Crystal & Symmetry & System & experiment & Functional & Result \\
\hline
triclinic B3NO6 & P1, No. 1 & - & - & hybrid DFT (HSE06) & calculated least direct gap 3.03 eV \\
Hf3Ti4Fe16In & P-43m & - & - & DFT (r2SCAN) & energy of formation -0.21 eV per atom \\
monoclinic ZrCr2MgTe5 & C2/m, No. 12 & - & - & r²SCAN+rVV10 & largest atomic moment 3.56 μB; magnetisation 0.33 T; size of the spin polarisation at Fermi level 54 %; lead of parallel spins over the best other order 18 meV per magnetic atom \\
rhombohedral FeMn2SbO6 & R3, No. 146 & transition: Curie & FeMn2SbO6 (P21/c): Curie-Weiss temperature = -180 K (roughly, fitted between 300 and 500 K, from the magnetic susceptibility, on a polycrystal) & HSE06 fit to orders & mean-field Curie temperature by the fit to orders in HSE06 359 K; Curie-Weiss temperature by the fit to orders in HSE06 -473 K \\